Computed values

## orthorhombic Co3Ni3Pt2 (space group Pmmm)
r2SCAN results
average DOS within approximately ±0.2 eV of the Fermi level: 0.810 states/eV per atom
near-E_F spin polarization: -65.85 %
largest on-site spin moment: 2.030 μB

## orthorhombic Ti3Ru3IrPt2Sn3 (space group Imm2), +2.25% uniaxial deformation along [100], cell otherwise fixed
PBEsol results
strain energy: 6.787 meV atom⁻¹
σ_uniaxial (tensile > 0): 6.088 GPa

## cubic CdPo (space group F-43m)
PBEsol results
E_f: -0.18 eV atom⁻¹

## trigonal NiS2 (space group P-3m1)
LDA results
remark: doubtful: it relaxed to a cell whose proportions differ from the given one's by over 8%
volume per atom: 14.0 Å³ per atom
measured: NiS2 (Pa-3): volume = 15.24 Å³/atom (135 K, diffraction)

## rhombohedral Ge3PO4F3 (space group R3)
r2SCAN+rVV10 results
a-axis length: 11.27 angstrom
c-axis length: 4.495 angstrom
crystallographic density D_x: 3.728 g/cc
avg. NN distance r_NN: 1.727 angstrom

## trigonal SrCaNI (space group P-3m1)
DD-PBE0 results
calculated minimum direct band gap: 3.318 eV

## monoclinic FePt5 (space group C2/m)
PBEsol results
remark: doubtful: the run may have ended in a false, metastable or unconverged electronic or spin state
crystallographic density D_x: 20.06 g/cc
avg. NN distance r_NN: 2.655 angstrom
a-axis length: 11.79 angstrom
unit-cell parameter b: 2.727 angstrom
c-axis length: 5.460 angstrom
β (conventional cell): 103.4 deg

## trigonal MgYRh2Ge2 (space group P-3m1)
r2SCAN+SOC results
average DOS within approximately ±0.2 eV of the Fermi level: 0.410 states/eV per atom